{"compound": "TiCoP", "space_group": "Pnma, #62", "system": "(010)-oriented surface, 3.5 Å thick layer", "method": "r²SCAN", "mean nearest-neighbor separation [Å]": 2.275, "extent of the slab's atomic coordinates along the surface normal [Å]": 2.248, "smallest interatomic separation [Å]": 2.224}
{"compound": "NbWO4", "space_group": "I41md, #109", "system": "neutral niobium vacancy defect (Vac_{Nb}), vs. pure elements, 36 atoms/cell", "method": "PET-OMAD-S (machine-learned potential)", "formation energy [eV]": 3.5}
{"compound": "CrZn6", "space_group": "I4/mmm, #139", "system": "zinc-site aluminum (Al_{Zn}) (site 1 of 2), 1 out of 24", "method": "HSE", "remark": "doubtful: it includes the strain energy of another functional's geometry", "energy of substitution [eV]": 0.0}
{"compound": "Y4SiPTe2", "space_group": "P2/m, #10", "system": "neutral antisite phosphorus on the silicon sublattice (P_{Si}), vs. pure elements, 32 atoms/cell", "method": "PET-OMAD-S (machine-learned potential)", "formation energy [eV]": -1.8}
{"compound": "AuCu5", "space_group": "P-62m, #189", "system": "(10-10)-oriented surface, 3.9 Å thick layer", "method": "HSE", "calculated bandgap energy [eV]": 0.0}
{"compound": "CoPt4", "system": "(10-11) film, about 7 Å thick ({733} on the underlying cubic axes)", "method": "HSE", "calculated bandgap energy [eV]": 0.0}
{"compound": "TiTaO4", "space_group": "P21/c, #14", "system": "neutral oxygen vacancy defect (Vac_{O}) (next to 1 Ta and 2 Ti), vs. pure elements, 36 atoms/cell", "method": "r²SCAN", "formation energy [eV]": 6.7}
{"compound": "Pt8Te3Se5", "space_group": "Cm, #8", "method": "rev-vdW-DF2", "atomic volume [Å^3/atom]": 21}
{"compound": "Sr2Ir2Sn", "space_group": "C2/c, #15", "system": "(100)-oriented surface, 9.9 Å thick layer", "method": "DFT-LDA", "electronic density of states near the Fermi level (within about 0.2 eV) [states/eV per atom]": 0.836}
{"compound": "LuPO4", "space_group": "P4/nbm, #125", "method": "r²SCAN", "bulk modulus K [GPa]": 176, "expt.": "LuPO4 (I41/amd): bulk modulus 169.3 GPa (Hill average of elastic constants measured by Brillouin scattering)"}
{"compound": "SnSi6", "space_group": "C2/m, #12", "system": "neutral tin vacancy defect (Vac_{Sn}), 42 atoms/cell", "method": "r²SCAN", "avg. 1NN radial relaxation around the defect (+ outward, − inward) [Å]": -0.239, "largest host-atom relaxation distance [Å]": 0.585}
{"compound": "MgAgAs-type LuPtSb", "system": "antimony-site lead (Pb_{Sb}), 1 out of 8", "method": "GGA-PBEsol", "energy of substitution [eV]": 1.0}